rhombohedral Ca2MgN6C6O6 (space group R-3) / DFT-r2SCAN (remark: without LO-TO splitting) / maximum zone-center phonon frequency (no LO-TO splitting) 1578 cm-1
rhombohedral ScInS3 (space group R3c), constrained to the ScBiS3 lattice / DFT-PBEsol (remark: without LO-TO splitting) / maximum zone-center phonon frequency (no LO-TO splitting) 298 cm-1
Pd4Au (space group Immm), +1.5% biaxial strain in the (010) plane / PET-OMAD-S (machine-learned potential) (remark: without LO-TO splitting) / maximum zone-center phonon frequency (no LO-TO splitting) 210 cm-1
rhombohedral Ba3Sb2O8 (space group R-3m), constrained to the Ba3As2O8 lattice / DFT-r2SCAN (remark: without LO-TO splitting) / maximum zone-center phonon frequency (no LO-TO splitting) 818 cm-1
orthorhombic W2IrCuAl2 (space group F222) / DFT-HSE06 (remark: without LO-TO splitting) / maximum zone-center phonon frequency (no LO-TO splitting) 377 cm-1
L12 TiPd3, +1.5% equibiaxial strain in (111) / MEAM (force field) (remark: without LO-TO splitting) / maximum zone-center phonon frequency (no LO-TO splitting) 264 cm-1
Sn3Se4Te2 (space group P-3m1) / r2SCAN+D3(BJ) (remark: without LO-TO splitting) / maximum zone-center phonon frequency (no LO-TO splitting) 243 cm-1
cubic IrIn2 (space group Fm-3m) / DFT (LDA) (remark: without LO-TO splitting) / maximum zone-center phonon frequency (no LO-TO splitting) 154 cm-1
trigonal In3Al3NP5 (space group P3m1), P = 1.5 GPa / DFT-r2SCAN (remark: without LO-TO splitting) / maximum zone-center phonon frequency (no LO-TO splitting) 532 cm-1
tetragonal MgCdSe2 (space group I-42d) / DFT-PBEsol (remark: without LO-TO splitting) / maximum zone-center phonon frequency (no LO-TO splitting) 288 cm-1
WPd3 (space group I4/mmm), at 2.5 GPa / PET-OMat-S (machine-learned potential) (remark: without LO-TO splitting) / maximum zone-center phonon frequency (no LO-TO splitting) 215 cm-1
rhombohedral InGa3AlAs5 (space group R3m) / DFT-r2SCAN (remark: without LO-TO splitting) / maximum zone-center phonon frequency (no LO-TO splitting) 372 cm-1
monoclinic Fe5Ga (space group C2/m), under uniaxial strain of +0.8% in the [010] direction / DFT-PBEsol (remark: without LO-TO splitting) / maximum zone-center phonon frequency (no LO-TO splitting) 333 cm-1
orthorhombic Ru2Pt (space group Immm) / DFT-r2SCAN (remark: without LO-TO splitting) / maximum zone-center phonon frequency (no LO-TO splitting) 208 cm-1
YCd2SbO6 (space group R3) / MACE-MPA-0 (machine-learned potential) (remark: without LO-TO splitting) / maximum zone-center phonon frequency (no LO-TO splitting) 669 cm-1
cubic NbCoNiAl (space group F-43m), P = 3 GPa / DFT-r2SCAN (remark: without LO-TO splitting) / maximum zone-center phonon frequency (no LO-TO splitting) 318 cm-1
trigonal CaBePH (space group P3m1) / DFT-HSE06 (remark: without LO-TO splitting) / maximum zone-center phonon frequency (no LO-TO splitting) 1448 cm-1
HfAlSe (space group P4/nmm) / MACE-MPA-0 (machine-learned potential) (remark: without LO-TO splitting) / maximum zone-center phonon frequency (no LO-TO splitting) 313 cm-1
Hf4N (space group Pm-3m), -1.5% uniaxial strain along [001] / PET-OMat-S (machine-learned potential) (remark: without LO-TO splitting) / maximum zone-center phonon frequency (no LO-TO splitting) 512 cm-1
rhombohedral Sr6Ca2N4Se (space group R3m), +0.8% equibiaxial strain in (0001) / DFT-PBEsol (remark: without LO-TO splitting) / maximum zone-center phonon frequency (no LO-TO splitting) 425 cm-1
Sc2HfIr2 (space group P-3m1) / DFT-PBEsol (remark: without LO-TO splitting) / maximum zone-center phonon frequency (no LO-TO splitting) 257 cm-1
cubic RbKHgTe (space group F-43m) / PET-OMat-S (machine-learned potential) (remark: without LO-TO splitting) / maximum zone-center phonon frequency (no LO-TO splitting) 90 cm-1
monoclinic Pd6AgAu3Sb2 (space group Cm) / PET-MAD-S 1.6 (machine-learned potential) (remark: without LO-TO splitting) / maximum zone-center phonon frequency (no LO-TO splitting) 171 cm-1
rhombohedral RbBiTe2 (space group R-3m) / vdW-DF2 (remark: without LO-TO splitting) / maximum zone-center phonon frequency (no LO-TO splitting) 110 cm-1
trigonal Sc3Zn2Ga (space group P-3m1), -1.6% equibiaxial strain in (0001) / DFT-r2SCAN (remark: without LO-TO splitting) / maximum zone-center phonon frequency (no LO-TO splitting) 251 cm-1
tetragonal TiRh2Al3 (space group P4/mmm) / DFT-r2SCAN (remark: without LO-TO splitting) / maximum zone-center phonon frequency (no LO-TO splitting) 399 cm-1
tetragonal Ti5VAu2 (space group P-4m2) / DFT-PBEsol (remark: without LO-TO splitting) / maximum zone-center phonon frequency (no LO-TO splitting) 334 cm-1
HgZn3Te4 (space group Amm2) / DFT-PBEsol (remark: without LO-TO splitting) / maximum zone-center phonon frequency (no LO-TO splitting) 179 cm-1
monoclinic Ga2AlTe3 (space group C2/m), under uniaxial strain of -1.2% in the [010] direction / PET-OMat-S+D3(BJ) (machine-learned potential) (remark: without LO-TO splitting) / maximum zone-center phonon frequency (no LO-TO splitting) 373 cm-1
pyrite-type SiO2 (space group Pa-3) / r2SCAN+D4 (remark: without LO-TO splitting) / maximum zone-center phonon frequency (no LO-TO splitting) 838 cm-1; vs lab value: SiO2 (P42/mnm): highest zone-centre phonon 966.2 cm⁻¹ (Raman)
triclinic CaVBr5Cl (space group P1) / r2SCAN+rVV10 (remark: without LO-TO splitting) / maximum zone-center phonon frequency (no LO-TO splitting) 296 cm-1
trigonal AgSnGaF6 (space group P3), +1.5% equibiaxial strain in (0001) / DFT-r2SCAN (remark: without LO-TO splitting) / maximum zone-center phonon frequency (no LO-TO splitting) 522 cm-1